Computed values

When LuNi2B2C (I4/mmm) is measured, the C33 is 306.8 GPa (77 K, ultrasonic phase method), the C44 is 59.7 GPa (77 K, ultrasonic phase method) and the C66 is 157.1 GPa (77 K, ultrasonic phase method). Calculations on LuNi2B2C (space group I4/mmm) with rev-vdW-DF2 yield an elastic stiffness c33 of 313 GPa, an elastic stiffness c44 of 56.9 GPa and an elastic stiffness c66 of 145 GPa.